DFT results

G₀W₀@r²SCAN (with r²SCAN's spin-orbit coupling added) run on GeI2Br (space group #12) finished: calculated smallest direct gap from G0W0 with spin-orbit coupling = 3.78 eV, calculated minimum direct gap minus fundamental gap from G0W0 with spin-orbit coupling = 0.13 eV
r²SCAN+U+rVV10 run on Ca6MoO8 (space group #225) finished: G = 74 GPa, E-modulus = 182 GPa
HSE06 run on Ag2HgSnSeS3 (space group Cm) finished: calculated minimum vertical gap between the valence and conduction bands = 0.83 eV, density = 5.73 g/cm^3, energy above the convex hull of competing phases = 6 meV per atom
r²SCAN+rVV10 run on Hg2ZnS3 (space group #9) finished: atomic volume = 23 Å^3/atom
r²SCAN+rVV10 run on silicon monotelluride (SiTe) (space group #160), (01-15) facet finished: specific surface energy = 0.4 J/m2
r²SCAN+rVV10 run on AgGaTeSe (space group #24) finished: heat of formation = -0.4 eV atom⁻¹
G0W0 with spin-orbit coupling run on Cs2CdS2 (space group #72) finished: calculated E_g = 4.1 eV
HSE06 run on Sr3Ga4O9 (space group #2) finished: calculated minimum vertical gap between the valence and conduction bands = 4.73 eV, density = 4.67 g/cm^3, energy above the convex hull of competing phases = -15 meV per atom
HSE06 run on Ca5CdO6 (space group C2/m) finished: calculated E_g = 4.7 eV
r²SCAN run on Nd3B2N4 (space group #71) finished: G = 95 GPa, E-modulus = 238 GPa
MS2 run on BaPdSi (space group #198) finished: atomic volume = 25 Å^3/atom
r²SCAN run on iseite (Mn2Mo3O8) finished: atomic volume = 11 Å^3/atom [experiment: volume = 11.48 Å³/atom (293 K, diffraction)]